Calculated properties

1. TlBiP2S6 [P21, No. 4]: HSE06+D3 calculated Eg (direct) 2.72 eV, density 4.71 g/cm3, energy relative to competing phases -17 meV per atom; vs experiment: band gap 1.81 eV (optical)
2. SrCu2Si (strontium copper silicide) [P63/mmc, No. 194], (10-13)-oriented surface: r2SCAN+rVV10 surface energy σ 1.2 J m⁻²
3. crystal of GaAs with zinc doping of 10^16.4 per cm³, thermally annealed at 400 °C following 675 °C growth at anion share 1 under hydrogen at 10^−1 bar: VASP (PBEsol with hybrid band edges) log₁₀ of the free-hole density nh in cm⁻³ 16.04, log₁₀ of the solute saturation concentration in cm⁻³ 19.69, supersaturation expressed as a chemical potential difference -1.23 eV
4. Au2HfIn [Fm-3m], (111) surface: PBE surface energy σ 0.8 J m⁻²
5. KSr5TaO8 (potassium strontium tantalum oxide) [Immm, No. 71]: r2SCAN density 5.01 g/cm3, energy relative to competing phases 23 meV per atom, cohesive energy per atom 5.67 eV atom⁻¹
6. BaAgAs (barium silver arsenide) [P-6m2, No. 187]: r2SCAN average volume per atom 28 Å³/atom; vs experiment: BaAgAs (P63/mmc): volume 27.32 Å³/atom (diffraction)
7. LiHf2Os3Si3 (lithium hafnium osmium silicide) [Amm2, No. 38]: r2SCAN average volume per atom 15 Å³/atom
8. ZrNiSiAs [P4/nmm, No. 129]: r2SCAN ΔEf -0.8 eV atom⁻¹
9. Rh2Sb (rhodium antimonide) [Pnma, No. 62]: r2SCAN average volume per atom 16 Å³/atom; vs experiment: volume 15.89 Å³/atom (diffraction)
10. (0001)-oriented ThN2H2 surface [P-3m1, No. 164]: r2SCAN+rVV10 VBM depth below vacuum 4.2 eV
11. Cu8Sn2S9 (copper tin sulfide) [P1, No. 1]: r2SCAN average volume per atom 19 Å³/atom
12. Mg-doped GaP (2×10¹⁶ cm⁻³) under +0.43% strain: effective-mass theory with HSE06 parameters RMS radius 2.49 nm
13. KLiS (potassium lithium sulfide) [P4/nmm, No. 129]: r2SCAN density 2.01 g/cm3, energy relative to competing phases -41 meV per atom, cohesive energy per atom 3.22 eV atom⁻¹
14. Gd3AlN (gadolinium aluminum nitride) [Pm-3m, No. 221]: r2SCAN average volume per atom 23 Å³/atom
15. Zr4Ir4Sb4O [Cmm2], no spin: r2SCAN ΔEf -1.1 eV atom⁻¹
16. thallium hexafluoroantimonate [R-3, No. 148]: r2SCAN hole effective mass in the heaviest direction 7.01 m₀, VB1–VB2 splitting at the VBM 1.52 eV, smallest splitting between the lowest and next conduction bands near the conduction band minimum 2.79 eV, smallest separation ΔE_min to the next band for near-edge hole states 1.40 eV